First-principles data

crystal; symmetry; theory; remark; result; experimental value
Li2SiO3; Cmc21; r2SCAN; -; "lattice thermal conductivity along a at 300 K by the Boltzmann equation in r2SCAN 10.89 W/(m K); lattice thermal conductivity along b at 300 K by the Boltzmann equation in r2SCAN 12.65 W/(m K); lattice thermal conductivity along c at 300 K by the Boltzmann equation in r2SCAN 16.25 W/(m K); free path beyond which half of the heat is carried at 300 K by the Boltzmann equation in r2SCAN 45.7 nm; mean lattice thermal conductivity with one isotope of each element at 300 K by the Boltzmann equation in r2SCAN 13.45 W/(m K); share of the heat-carrying phonons' scattering that is by four-phonon collisions at 300 K by the Boltzmann equation in r2SCAN 6.8 %"; -
SrTe2; I4/mcm; r2SCAN+rVV10; -; "lattice thermal conductivity along a at 300 K by the Boltzmann equation in r2SCAN 2.09 W/(m K); lattice thermal conductivity along b at 300 K by the Boltzmann equation in r2SCAN 2.09 W/(m K); lattice thermal conductivity along c at 300 K by the Boltzmann equation in r2SCAN 1.79 W/(m K); free path beyond which half of the heat is carried at 300 K by the Boltzmann equation in r2SCAN 14.2 nm; mean lattice thermal conductivity with one isotope of each element at 300 K by the Boltzmann equation in r2SCAN 2.01 W/(m K); share of the heat-carrying phonons' scattering that is by four-phonon collisions at 300 K by the Boltzmann equation in r2SCAN 8.0 %"; -
KCuS; Pnma; r2SCAN; -; "lattice thermal conductivity along a at 300 K by the Boltzmann equation in r2SCAN 1.12 W/(m K); lattice thermal conductivity along b at 300 K by the Boltzmann equation in r2SCAN 2.64 W/(m K); lattice thermal conductivity along c at 300 K by the Boltzmann equation in r2SCAN 1.24 W/(m K); free path beyond which half of the heat is carried at 300 K by the Boltzmann equation in r2SCAN 14.4 nm; mean lattice thermal conductivity with one isotope of each element at 300 K by the Boltzmann equation in r2SCAN 1.67 W/(m K); share of the heat-carrying phonons' scattering that is by four-phonon collisions at 300 K by the Boltzmann equation in r2SCAN 18.6 %"; -
Cs2Ti2O5; C2/m; r2SCAN; -; "lattice thermal conductivity along a at 300 K by the Boltzmann equation in r2SCAN 2.80 W/(m K); lattice thermal conductivity along b at 300 K by the Boltzmann equation in r2SCAN 3.44 W/(m K); lattice thermal conductivity along c at 300 K by the Boltzmann equation in r2SCAN 1.44 W/(m K); free path beyond which half of the heat is carried at 300 K by the Boltzmann equation in r2SCAN 5.0 nm; mean lattice thermal conductivity with one isotope of each element at 300 K by the Boltzmann equation in r2SCAN 2.53 W/(m K); share of the heat-carrying phonons' scattering that is by four-phonon collisions at 300 K by the Boltzmann equation in r2SCAN 13.0 %"; -
sulvanite-type VCu3Te4; -; r2SCAN; -; "lattice thermal conductivity along a at 300 K by the Boltzmann equation in r2SCAN 6.33 W/(m K); lattice thermal conductivity along b at 300 K by the Boltzmann equation in r2SCAN 6.33 W/(m K); lattice thermal conductivity along c at 300 K by the Boltzmann equation in r2SCAN 6.33 W/(m K); free path beyond which half of the heat is carried at 300 K by the Boltzmann equation in r2SCAN 99.6 nm; mean lattice thermal conductivity with one isotope of each element at 300 K by the Boltzmann equation in r2SCAN 6.47 W/(m K); share of the heat-carrying phonons' scattering that is by four-phonon collisions at 300 K by the Boltzmann equation in r2SCAN 12.0 %"; -
Ba2SrUO6; P21/c; r2SCAN; -; "lattice thermal conductivity along a at 300 K by the Boltzmann equation in r2SCAN 1.84 W/(m K); lattice thermal conductivity along b at 300 K by the Boltzmann equation in r2SCAN 1.63 W/(m K); lattice thermal conductivity along c at 300 K by the Boltzmann equation in r2SCAN 1.81 W/(m K); free path beyond which half of the heat is carried at 300 K by the Boltzmann equation in r2SCAN 21.5 nm; mean lattice thermal conductivity with one isotope of each element at 300 K by the Boltzmann equation in r2SCAN 1.73 W/(m K); share of the heat-carrying phonons' scattering that is by four-phonon collisions at 300 K by the Boltzmann equation in r2SCAN 15.9 %"; -
CsAgSe2O8; C2/m; r2SCAN; -; "lattice thermal conductivity along a at 300 K by the Boltzmann equation in r2SCAN 0.66 W/(m K); lattice thermal conductivity along b at 300 K by the Boltzmann equation in r2SCAN 2.43 W/(m K); lattice thermal conductivity along c at 300 K by the Boltzmann equation in r2SCAN 0.40 W/(m K); free path beyond which half of the heat is carried at 300 K by the Boltzmann equation in r2SCAN 3.5 nm; mean lattice thermal conductivity with one isotope of each element at 300 K by the Boltzmann equation in r2SCAN 1.19 W/(m K); share of the heat-carrying phonons' scattering that is by four-phonon collisions at 300 K by the Boltzmann equation in r2SCAN 29.0 %"; -
ilmenite-type ZnGeO3; R-3; r2SCAN; -; "lattice thermal conductivity along a at 300 K by the Boltzmann equation in r2SCAN 10.72 W/(m K); lattice thermal conductivity along b at 300 K by the Boltzmann equation in r2SCAN 10.72 W/(m K); lattice thermal conductivity along c at 300 K by the Boltzmann equation in r2SCAN 7.13 W/(m K); free path beyond which half of the heat is carried at 300 K by the Boltzmann equation in r2SCAN 44.4 nm; mean lattice thermal conductivity with one isotope of each element at 300 K by the Boltzmann equation in r2SCAN 9.69 W/(m K); share of the heat-carrying phonons' scattering that is by four-phonon collisions in r2SCAN at 300 K 10 %"; -
Ca5P8; C2/m; r2SCAN; -; "lattice thermal conductivity along a at 300 K by the Boltzmann equation in r2SCAN 4.62 W/(m K); lattice thermal conductivity along b at 300 K by the Boltzmann equation in r2SCAN 4.62 W/(m K); lattice thermal conductivity along c at 300 K by the Boltzmann equation in r2SCAN 5.60 W/(m K); free path beyond which half of the heat is carried at 300 K by the Boltzmann equation in r2SCAN 28.3 nm; mean lattice thermal conductivity with one isotope of each element at 300 K by the Boltzmann equation in r2SCAN 5.09 W/(m K); share of the heat-carrying phonons' scattering that is by four-phonon collisions at 300 K by the Boltzmann equation in r2SCAN 9.0 %"; -
Si2ON2; Cmc21; r2SCAN; -; "lattice thermal conductivity along a at 300 K by the Boltzmann equation in r2SCAN 76.42 W/(m K); lattice thermal conductivity along b at 300 K by the Boltzmann equation in r2SCAN 97.27 W/(m K); lattice thermal conductivity along c at 300 K by the Boltzmann equation in r2SCAN 99.05 W/(m K); free path beyond which half of the heat is carried at 300 K by the Boltzmann equation in r2SCAN 215.5 nm; mean lattice thermal conductivity with one isotope of each element at 300 K by the Boltzmann equation in r2SCAN 92.39 W/(m K); share of the heat-carrying phonons' scattering that is by four-phonon collisions at 300 K by the Boltzmann equation in r2SCAN 5.6 %"; -
X1-Tm2SiO5; -; r2SCAN; -; "lattice thermal conductivity along a at 300 K by the Boltzmann equation in r2SCAN 2.55 W/(m K); lattice thermal conductivity along b at 300 K by the Boltzmann equation in r2SCAN 4.07 W/(m K); lattice thermal conductivity along c at 300 K by the Boltzmann equation in r2SCAN 4.42 W/(m K); free path beyond which half of the heat is carried at 300 K by the Boltzmann equation in r2SCAN 37.0 nm; mean lattice thermal conductivity with one isotope of each element at 300 K by the Boltzmann equation in r2SCAN 3.58 W/(m K); share of the heat-carrying phonons' scattering that is by four-phonon collisions at 300 K by the Boltzmann equation in r2SCAN 6.5 %"; -
Sr2ScGaO5; Ima2; r2SCAN; -; "lattice thermal conductivity along a at 300 K by the Boltzmann equation in r2SCAN 3.05 W/(m K); lattice thermal conductivity along b at 300 K by the Boltzmann equation in r2SCAN 3.13 W/(m K); lattice thermal conductivity along c at 300 K by the Boltzmann equation in r2SCAN 3.14 W/(m K); free path beyond which half of the heat is carried at 300 K by the Boltzmann equation in r2SCAN 30.4 nm; mean lattice thermal conductivity with one isotope of each element at 300 K by the Boltzmann equation in r2SCAN 3.11 W/(m K); share of the heat-carrying phonons' scattering that is by four-phonon collisions at 300 K by the Boltzmann equation in r2SCAN 10.4 %"; -
AlLuO3 perovskite; -; r2SCAN; -; "lattice thermal conductivity along a at 300 K by the Boltzmann equation in r2SCAN 10.37 W/(m K); lattice thermal conductivity along b at 300 K by the Boltzmann equation in r2SCAN 11.55 W/(m K); lattice thermal conductivity along c at 300 K by the Boltzmann equation in r2SCAN 11.40 W/(m K); free path beyond which half of the heat is carried at 300 K by the Boltzmann equation in r2SCAN 93.0 nm; mean lattice thermal conductivity with one isotope of each element at 300 K by the Boltzmann equation in r2SCAN 11.14 W/(m K); share of the heat-carrying phonons' scattering that is by four-phonon collisions at 300 K by the Boltzmann equation in r2SCAN 6.0 %"; thermal conductivity 11 W/(m K) (perovskite, single crystal, undoped, approximate literature average)
WY2O6; P2/c; r2SCAN; -; "lattice thermal conductivity along a at 300 K by the Boltzmann equation in r2SCAN 4.37 W/(m K); lattice thermal conductivity along b at 300 K by the Boltzmann equation in r2SCAN 5.70 W/(m K); lattice thermal conductivity along c at 300 K by the Boltzmann equation in r2SCAN 4.18 W/(m K); free path beyond which half of the heat is carried at 300 K by the Boltzmann equation in r2SCAN 41.3 nm; mean lattice thermal conductivity with one isotope of each element at 300 K by the Boltzmann equation in r2SCAN 4.74 W/(m K); share of the heat-carrying phonons' scattering that is by four-phonon collisions at 300 K by the Boltzmann equation in r2SCAN 3.2 %"; -
AgGe3Te4; Pm; r2SCAN; "without scattering by electrons; metallic, and in good metals electrons carry most of the heat; the lattice part leaves out scattering by electrons, so may be too high"; "lattice thermal conductivity along a at 300 K by the Boltzmann equation in r2SCAN 0.81 W/(m K); lattice thermal conductivity along b at 300 K by the Boltzmann equation in r2SCAN 1.17 W/(m K); lattice thermal conductivity along c at 300 K by the Boltzmann equation in r2SCAN 0.58 W/(m K); mean lattice thermal conductivity with one isotope of each element at 300 K by the Boltzmann equation in r2SCAN 0.89 W/(m K); lattice thermal conductivity in its best direction at 300 K by the Boltzmann equation in r2SCAN 1.17 W/(m K)"; -
Mn2BaAs2; P-3m1; r2SCAN; without scattering by spins; "lattice thermal conductivity along a at 300 K by the Boltzmann equation in r2SCAN 7.10 W/(m K); lattice thermal conductivity along b at 300 K by the Boltzmann equation in r2SCAN 7.10 W/(m K); lattice thermal conductivity along c at 300 K by the Boltzmann equation in r2SCAN 6.50 W/(m K); mean lattice thermal conductivity with one isotope of each element at 300 K by the Boltzmann equation in r2SCAN 6.93 W/(m K); lattice thermal conductivity in its best direction at 300 K by the Boltzmann equation in r2SCAN 7.10 W/(m K)"; -
InSbSe4; P2/m; r2SCAN+rVV10; without scattering by electrons; "lattice thermal conductivity along a at 300 K by the Boltzmann equation in r2SCAN 5.72 W/(m K); lattice thermal conductivity along b at 300 K by the Boltzmann equation in r2SCAN 6.81 W/(m K); lattice thermal conductivity along c at 300 K by the Boltzmann equation in r2SCAN 1.09 W/(m K); mean lattice thermal conductivity with one isotope of each element at 300 K by the Boltzmann equation in r2SCAN 4.58 W/(m K); lattice thermal conductivity in its best direction at 300 K by the Boltzmann equation in r2SCAN 6.81 W/(m K)"; -
Al2Se3; Cc; r2SCAN; -; "lattice thermal conductivity along a at 300 K by the Boltzmann equation in r2SCAN 5.03 W/(m K); lattice thermal conductivity along b at 300 K by the Boltzmann equation in r2SCAN 4.23 W/(m K); lattice thermal conductivity along c at 300 K by the Boltzmann equation in r2SCAN 7.03 W/(m K); free path beyond which half of the heat is carried at 300 K by the Boltzmann equation in r2SCAN 87.7 nm; mean lattice thermal conductivity with one isotope of each element at 300 K by the Boltzmann equation in r2SCAN 5.40 W/(m K); share of the heat-carrying phonons' scattering that is by four-phonon collisions at 300 K by the Boltzmann equation in r2SCAN 11.4 %"; -
HgZn2SeS2; Cmc21; r2SCAN+rVV10; -; "lattice thermal conductivity along a at 300 K by the Boltzmann equation in r2SCAN 1.67 W/(m K); lattice thermal conductivity along b at 300 K by the Boltzmann equation in r2SCAN 1.87 W/(m K); lattice thermal conductivity along c at 300 K by the Boltzmann equation in r2SCAN 2.49 W/(m K); free path beyond which half of the heat is carried at 300 K by the Boltzmann equation in r2SCAN 42.0 nm; mean lattice thermal conductivity with one isotope of each element at 300 K by the Boltzmann equation in r2SCAN 2.05 W/(m K); share of the heat-carrying phonons' scattering that is by four-phonon collisions at 300 K by the Boltzmann equation in r2SCAN 23.3 %"; -
orthorhombic GaPrO3; -; r2SCAN; -; "lattice thermal conductivity along a at 300 K by the Boltzmann equation in r2SCAN 5.08 W/(m K); lattice thermal conductivity along b at 300 K by the Boltzmann equation in r2SCAN 5.73 W/(m K); lattice thermal conductivity along c at 300 K by the Boltzmann equation in r2SCAN 6.49 W/(m K); free path beyond which half of the heat is carried at 300 K by the Boltzmann equation in r2SCAN 43.8 nm; mean lattice thermal conductivity with one isotope of each element at 300 K by the Boltzmann equation in r2SCAN 5.79 W/(m K); share of the heat-carrying phonons' scattering that is by four-phonon collisions at 300 K by the Boltzmann equation in r2SCAN 6.0 %"; -
CdErCsTe3; Cmcm; r2SCAN+rVV10; -; "lattice thermal conductivity along a at 300 K by the Boltzmann equation in r2SCAN 1.64 W/(m K); lattice thermal conductivity along b at 300 K by the Boltzmann equation in r2SCAN 0.46 W/(m K); lattice thermal conductivity along c at 300 K by the Boltzmann equation in r2SCAN 1.19 W/(m K); free path beyond which half of the heat is carried at 300 K by the Boltzmann equation in r2SCAN 15.8 nm; mean lattice thermal conductivity with one isotope of each element at 300 K by the Boltzmann equation in r2SCAN 1.11 W/(m K); share of the heat-carrying phonons' scattering that is by four-phonon collisions at 300 K by the Boltzmann equation in r2SCAN 12.0 %"; -
In4Ba5Te4S7; Imm2; r2SCAN; -; "lattice thermal conductivity along a at 300 K by the Boltzmann equation in r2SCAN 1.94 W/(m K); lattice thermal conductivity along b at 300 K by the Boltzmann equation in r2SCAN 0.65 W/(m K); lattice thermal conductivity along c at 300 K by the Boltzmann equation in r2SCAN 0.88 W/(m K); free path beyond which half of the heat is carried at 300 K by the Boltzmann equation in r2SCAN 15.0 nm; mean lattice thermal conductivity with one isotope of each element at 300 K by the Boltzmann equation in r2SCAN 1.17 W/(m K); share of the heat-carrying phonons' scattering that is by four-phonon collisions at 300 K by the Boltzmann equation in r2SCAN 13.0 %"; -
stannite-type SnZnAg2S4; -; r2SCAN; -; "lattice thermal conductivity along a at 300 K by the Boltzmann equation in r2SCAN 1.58 W/(m K); lattice thermal conductivity along b at 300 K by the Boltzmann equation in r2SCAN 1.58 W/(m K); lattice thermal conductivity along c at 300 K by the Boltzmann equation in r2SCAN 0.84 W/(m K); free path beyond which half of the heat is carried at 300 K by the Boltzmann equation in r2SCAN 7.4 nm; mean lattice thermal conductivity with one isotope of each element at 300 K by the Boltzmann equation in r2SCAN 1.34 W/(m K); share of the heat-carrying phonons' scattering that is by four-phonon collisions at 300 K by the Boltzmann equation in r2SCAN 31.8 %"; -
chalcopyrite GaCuTe2; -; r2SCAN+rVV10; -; "lattice thermal conductivity along a at 300 K by the Boltzmann equation in r2SCAN 13.06 W/(m K); lattice thermal conductivity along b at 300 K by the Boltzmann equation in r2SCAN 13.06 W/(m K); lattice thermal conductivity along c at 300 K by the Boltzmann equation in r2SCAN 13.14 W/(m K); free path beyond which half of the heat is carried at 300 K by the Boltzmann equation in r2SCAN 191.3 nm; mean lattice thermal conductivity with one isotope of each element at 300 K by the Boltzmann equation in r2SCAN 13.36 W/(m K); share of the heat-carrying phonons' scattering that is by four-phonon collisions at 300 K by the Boltzmann equation in r2SCAN 16.2 %"; thermal conductivity 8 W/(m K) (polycrystal, 295 K, laser flash with Dulong-Petit heat capacity)
TlSbP2S6; P21; r2SCAN+rVV10; -; "lattice thermal conductivity along a at 300 K by the Boltzmann equation in r2SCAN 0.59 W/(m K); lattice thermal conductivity along b at 300 K by the Boltzmann equation in r2SCAN 0.51 W/(m K); lattice thermal conductivity along c at 300 K by the Boltzmann equation in r2SCAN 0.58 W/(m K); free path beyond which half of the heat is carried at 300 K by the Boltzmann equation in r2SCAN 30.7 nm; mean lattice thermal conductivity with one isotope of each element at 300 K by the Boltzmann equation in r2SCAN 0.56 W/(m K); share of the heat-carrying phonons' scattering that is by four-phonon collisions at 300 K by the Boltzmann equation in r2SCAN 14.5 %"; -
CeLi2N2; P-3m1; r2SCAN; -; "lattice thermal conductivity along a at 300 K by the Boltzmann equation in r2SCAN 8.52 W/(m K); lattice thermal conductivity along b at 300 K by the Boltzmann equation in r2SCAN 8.52 W/(m K); lattice thermal conductivity along c at 300 K by the Boltzmann equation in r2SCAN 5.74 W/(m K); free path beyond which half of the heat is carried at 300 K by the Boltzmann equation in r2SCAN 31.6 nm; mean lattice thermal conductivity with one isotope of each element at 300 K by the Boltzmann equation in r2SCAN 7.62 W/(m K); share of the heat-carrying phonons' scattering that is by four-phonon collisions at 300 K by the Boltzmann equation in r2SCAN 8.0 %"; -
Mg2K2O3; P21/c; r2SCAN; -; "lattice thermal conductivity along a at 300 K by the Boltzmann equation in r2SCAN 6.31 W/(m K); lattice thermal conductivity along b at 300 K by the Boltzmann equation in r2SCAN 5.00 W/(m K); lattice thermal conductivity along c at 300 K by the Boltzmann equation in r2SCAN 4.98 W/(m K); free path beyond which half of the heat is carried at 300 K by the Boltzmann equation in r2SCAN 23.9 nm; mean lattice thermal conductivity with one isotope of each element at 300 K by the Boltzmann equation in r2SCAN 5.50 W/(m K); share of the heat-carrying phonons' scattering that is by four-phonon collisions at 300 K by the Boltzmann equation in r2SCAN 9.3 %"; -
La3ZnRhS7; P63; r2SCAN; -; "lattice thermal conductivity along a at 300 K by the Boltzmann equation in r2SCAN 1.20 W/(m K); lattice thermal conductivity along b at 300 K by the Boltzmann equation in r2SCAN 1.20 W/(m K); lattice thermal conductivity along c at 300 K by the Boltzmann equation in r2SCAN 3.45 W/(m K); free path beyond which half of the heat is carried at 300 K by the Boltzmann equation in r2SCAN 32.1 nm; mean lattice thermal conductivity with one isotope of each element at 300 K by the Boltzmann equation in r2SCAN 1.97 W/(m K); share of the heat-carrying phonons' scattering that is by four-phonon collisions at 300 K by the Boltzmann equation in r2SCAN 4.8 %"; -
KZnScTe3; Cmcm; r2SCAN; -; "lattice thermal conductivity along a at 300 K by the Boltzmann equation in r2SCAN 2.25 W/(m K); lattice thermal conductivity along b at 300 K by the Boltzmann equation in r2SCAN 0.41 W/(m K); lattice thermal conductivity along c at 300 K by the Boltzmann equation in r2SCAN 1.26 W/(m K); free path beyond which half of the heat is carried at 300 K by the Boltzmann equation in r2SCAN 11.0 nm; mean lattice thermal conductivity with one isotope of each element at 300 K by the Boltzmann equation in r2SCAN 1.32 W/(m K); share of the heat-carrying phonons' scattering that is by four-phonon collisions at 300 K by the Boltzmann equation in r2SCAN 14.7 %"; -